Computed values

crystal & space group & system & functional & remark & result & lab value \\
\hline
Fe5Al8 & I-43m & Pt substituting for Fe (12-fold site), 1 in 10 & r²SCAN+rVV10 & doubtful: it includes the strain energy of another functional's geometry & substitution energy -1.08 eV & - \\
BiNi$_{2}$SbAs$_{2}$ & P2$_{1}$ & - & DFT-HSE06 & - & calculated band gap 0.00 eV & - \\
Li2O & Fm-3m & (311) surface, 13.8 Å film & DFT-HSE06 & - & calculated band gap 3.95 eV & bulk Li2O (Fm-3m): band gap 8.0 eV \\
fluorite neptunia & - & (110) slab, thickness t = 9.4 Å & HSEsol & - & largest spin moment on one atom 2.662 μB & - \\